{"formula": "Sr3Ga3SbSi2O14", "sg": "P321", "xc": "hybrid DFT (HSE06)", "calculated E_gap [eV]": 5.52}
{"formula": "orthorhombic Tm₃Ni₂Ga₉", "sg": "Immm, #71", "xc": "DFT (r2SCAN)", "bulk elastic modulus [GPa]": 97}
{"formula": "orthorhombic Ba₅In₄Te₄S₇", "sg": "Imm2, #44", "xc": "DFT (r2SCAN)", "atomic volume [Å^3/atom]": 32.4, "lab value": "volume = 31.43 Å³/atom (293 K, diffraction)"}
{"formula": "chalcopyrite cadmium silicon arsenide", "xc": "HSEsol", "εs": 12.7}
{"formula": "orthorhombic MgCd₂Se₃", "sg": "Imm2, #44", "xc": "G0W0 with spin-orbit coupling", "calculated E_gap [eV]": 2.49}
{"formula": "Ca2Au10Bi3", "sg": "R3m", "xc": "r²SCAN+rVV10", "hyperbolic bandwidth [eV]": 0.00, "chroma in the L*a*b* color space": 0.0, "L*": 80, "CIELAB a*": 0.00, "CIE 1976 colour parameter b*": 0.0, "minimum plasma energy over polarizations [eV]": 1.91}
{"formula": "spinel cadmium aluminate", "xc": "HSE06, with r²SCAN's spin-orbit correction", "calculated absorber energy bandgap (Eg) in the photodiode [eV]": 4.48}
{"formula": "perrierite-type Sr₄Ti₅Si₄O₂₂", "sg": "C2/m, #12", "xc": "DFT (r2SCAN)", "magnetic moment [μ_B/atom]": 0.00}
{"formula": "tetragonal strontium molybdate", "xc": "DFT (r2SCAN)", "lattice thermal conductivity along the a axis at 300 K from the Boltzmann transport equation with r2SCAN [W/(m·K)]": 3.89, "κ_lat,b (300 K, BTE, r2SCAN) [W/(m·K)]": 3.89, "lattice thermal conductivity along the c axis at 300 K (BTE, r2SCAN) [W/(m·K)]": 3.32, "MFP below which phonons contribute 50% of κ_lat at 300 K (r²SCAN, BTE) [nm]": 16.6, "average lattice thermal conductivity κL at 300 K without isotope scattering (Boltzmann transport equation, r2SCAN) [W/(m·K)]": 3.75, "four-phonon (4ph) share of scattering among the phonons responsible for heat transport at 300 K from the Peierls–Boltzmann equation in r2SCAN [%]": 7.8, "lab value": "thermal conductivity = 4.2 W/(m K) (in the basal plane, 300 K), thermal conductivity = 4.16 W/(m K) (along c, 295 K, quoted from Flournoy and Brixner 1965)"}
{"formula": "TmLu2Fe9", "sg": "R-3m", "xc": "DFT (r2SCAN)", "ratio of the second-largest to the largest principal plasma energy": 1, "α_sol (flat surface) [%]": 41, "daylight transmittance at a film thickness of 10 nm [%]": 22, "−ε1/ε2 at 633 nm": 0.08, "reflectance R at λ = 633 nm [%]": 57, "reflectivity difference ΔR between polarisations at λ = 633 nm [points]": 0}
{"formula": "monoclinic Mo₅Cr₁₁", "sg": "Pm, #6", "xc": "r²SCAN+rVV10", "atomic volume [Å^3/atom]": 13.6}
{"formula": "triclinic samarium orthoantimonate", "sg": "P1̄, #2", "xc": "r²SCANh", "density ρ [g/cc]": 7.22, "energy relative to competing phases [meV atom⁻¹]": -65}